Computed values

- Ge2SSe [P21/m], sheet, 4 layers: rev-vdW-DF2 calculated bandgap energy 1.04 eV; vs observed: bulk Ge2SSe (alloy, Pnma): band gap = 1.38 eV (polarised absorption and photoreflectance)
- B3SbAs2 [Imm2]: HSEsol calculated bandgap energy 1.42 eV
- AuAg [R-3m], (11-20) surface, 4.4 Å film: revPBE calculated bandgap energy 0.00 eV
- PbZnS2 [Cm], (010) surface, 3.7 Å film: HSE06@PBE calculated bandgap energy 3.51 eV
- tetragonal silicon(IV) sulfide(1 1 0) surface, film 7.8 angstroms in thickness: HSEsol calculated bandgap energy 3.32 eV
- monoclinic MgO3Zn2 [Cm]: PBE+D3(BJ) calculated bandgap energy 1.41 eV; vs observed: MgO3Zn2 (alloy, P63mc): band gap = 3.99 eV (film, optical transmission)
- orthorhombic HfNTi(0 1 0) surface [Cmmm], film 3.7 angstroms in thickness: r2SCAN+rVV10 calculated bandgap energy 0.00 eV
- trigonal lithium hexafluorohafnate (Li2HfF6) [P-31m], (10-10) slab, film 8.6 angstroms in thickness: PBEsol (remark: doubtful) calculated bandgap energy 7.67 eV